GAM predicts that Zr<sub>4</sub>LiAg (space group #123) has a V/N of 21.5 Å³ per atom.
DFT-HSE06 gives Zr<sub>2</sub>S<sub>3</sub>Te (space group #156) a D(E) averaged from about 0.2 eV below to about 0.2 eV above E<sub>F</sub> of 0.143 states/eV per atom.
DFT-PBEsol gives ZrIn<sub>2</sub>Ga (space group #139) (under 1.5 GPa pressure) (remark: without LO-TO splitting) a highest phonon wavenumber at q = 0 (without LO–TO splitting) of 197 cm⁻¹.
M11 gives AlBP2 (space group Pmn21) (+2.4% uniaxial strain along [001]) a calculated smallest valence-to-conduction band gap at the same k-point of 5.686 eV.
In the lab, unstrained CaF2 (Fm-3m) shows a volume of 13.59 Å³/atom (diffraction). N12 gives CaF<sub>2</sub> (space group #225) (under biaxial strain of +2% in the (110) plane) a V/N of 13.5 Å³ per atom.
DFT (LDA) predicts that Ta2MoSe4Te2 (space group P3m1) (-2.4% uniaxial strain along [11-20]) has a D(E) averaged from about 0.2 eV below to about 0.2 eV above E<sub>F</sub> of 0.649 states/eV per atom.
DFT-HSE06 predicts that monoclinic Mg4VSbAs6 (space group Cm) has a calculated smallest valence-to-conduction band gap at the same k-point of 0.785 eV.
DFT-PBEsol gives Pb<sub>2</sub>SiGe<sub>3</sub> (space group #8) a bulk modulus B<sub>0</sub> of 50 GPa.
DFT-PBEsol predicts that TaNb<sub>2</sub>Si<sub>6</sub> (space group #21) has a softest optical mode frequency at q = 0 (negative if unstable) of 127.4 cm⁻¹, an electron-phonon interaction constant lambda of 0.364 and an electron mean free path at 300 K of 7.414 nm.
DFT-r2SCAN gives CdInPTe (space group #160) a V/N of 30.0 Å³ per atom.
MS-B86bl predicts that CoNiAgIr (space group #25) (in the CoNiAgCu lattice) has a magnetization M of 0.75 μ_B/atom.
HISS gives FrAu2CuTe2 (space group C2/m) a calculated smallest valence-to-conduction band gap at the same k-point of 1.876 eV.
PET-OMAD-S (machine-learned potential) predicts that Au7Cu (space group Fmmm) has a V/N of 16.3 Å³ per atom.
PET-OMat-S (machine-learned potential) gives VNb3C2N2 (space group P4/mmm) a bulk modulus B<sub>0</sub> of 285 GPa.
DFT (LDA) gives YHfInAl (space group #99) a D(E) averaged from about 0.2 eV below to about 0.2 eV above E<sub>F</sub> of 0.870 states/eV per atom.
DFT-r2SCAN gives BaTiTa<sub>2</sub>O<sub>8</sub> (space group #164) an effective mass of electrons of 1.44 mₑ.
DFT (LDA) predicts that RuB (space group #71) has a D(E) averaged from about 0.2 eV below to about 0.2 eV above E<sub>F</sub> of 0.289 states/eV per atom, an average Fermi velocity of 6.491 10⁵ m/s and a relative energy vs. the P-6m2 polymorph of 23.71 meV per atom.
DFT-r2SCAN gives RbSrCO<sub>3</sub>F (space group #187) (in the KSrCO<sub>3</sub>F lattice) a calculated smallest valence-to-conduction band gap at the same k-point of 4.869 eV.
DFT-r2SCAN predicts that HfV<sub>2</sub>PtS<sub>8</sub> (space group #12) (in the HfSn<sub>2</sub>PtS<sub>8</sub> lattice) has a softest optical mode frequency at q = 0 (negative if unstable) of -240.5 cm⁻¹.
DFT-r2SCAN predicts that KBaSb (space group #216) (remark: doubtful) has an effective mass of electrons of 0.25 mₑ.
MACE-MPA-0 (machine-learned potential) gives NaRbO<sub>2</sub> (space group #44) a bulk modulus B<sub>0</sub> of 24 GPa.
DFT-PBEsol predicts that InHgBi<sub>2</sub>As<sub>2</sub> (space group #6) (in the CdHgBi<sub>2</sub>As<sub>2</sub> lattice) has a D(E) averaged from about 0.2 eV below to about 0.2 eV above E<sub>F</sub> of 0.440 states/eV per atom.
DFT-r2SCAN gives Nb<sub>3</sub>CrC<sub>4</sub> (space group #221) (under biaxial strain of -2% in the (001) plane) a D(E) averaged from about 0.2 eV below to about 0.2 eV above E<sub>F</sub> of 0.299 states/eV per atom, a degree of spin polarisation around E<sub>F</sub> of 1.75 %, a maximum site-projected spin moment of 2.258 μ_B, an E<sub>strain</sub> of 21.00 meV per atom and an average of the two in-plane principal stresses (tension taken as positive) of -16.26 GPa.
optB88-vdW gives TiNiCo<sub>4</sub> (space group #216) a D(E) averaged from about 0.2 eV below to about 0.2 eV above E<sub>F</sub> of 1.616 states/eV per atom, a degree of spin polarisation around E<sub>F</sub> of -70.53 % and a maximum site-projected spin moment of 1.334 μ_B.
DFT-HSE06 predicts that TaNiSi (space group #12) has an E<sub>form</sub> of -0.66 eV/atom.
DFT-HSE06 gives Ca<sub>4</sub>OS<sub>3</sub> (space group #31) (+3.6% [100]/[010] shear strain) a calculated smallest valence-to-conduction band gap at the same k-point of 3.896 eV, an E<sub>strain</sub> of 0.448 meV per atom and a shearing stress (τ) of 0.158 GPa.
PBEsol+DMFT predicts that Pt<sub>2</sub>NiAl<sub>3</sub> (space group #160) has a calculated bandgap of 0.00 eV.
DFT-r2SCAN predicts that InBiO<sub>2</sub> (space group #166) has a D(E) averaged from about 0.2 eV below to about 0.2 eV above E<sub>F</sub> of 0.132 states/eV per atom.
PET-OMAD-S (machine-learned potential) predicts that Tl<sub>2</sub>MgSiS<sub>4</sub> (space group #121) has a softest optical mode frequency at q = 0 (negative if unstable) of 14.44 cm⁻¹.
DFT-PBEsol gives FrAuS (space group Cmcm) an ε(0) of 9.4.
DFT-PBEsol predicts that Rb<sub>3</sub>NaI<sub>8</sub> (space group #8) has a density ρ of 3.837 g/cm³, a ⟨d<sub>NN</sub>⟩ of 3.193 Å, a unit-cell parameter a of 19.78 Å, a lattice parameter b of 6.589 Å, a lattice parameter c of 9.450 Å and a conventional-cell β of 114.5 deg.
DFT-r2SCAN predicts that ScGaAl2N4 (space group P-42m) (+1.5% biaxial strain in the (001) plane) has a softest optical mode frequency at q = 0 (negative if unstable) of 209.3 cm⁻¹, a lattice thermal conductivity (κ<sub>xx</sub> + κ<sub>yy</sub> + κ<sub>zz</sub>)/3 at 300 K of 67.43 W/m·K, a lattice thermal conductivity perpendicular to the c axis at 300 K of 68.29 W/m·K, a c-axis phonon thermal conductivity κ<sub>ph</sub> at T = 300 K of 65.71 W/m·K and a κ<sub>l</sub>,avg (300 K, no isotope scattering) of 68.98 W/m·K.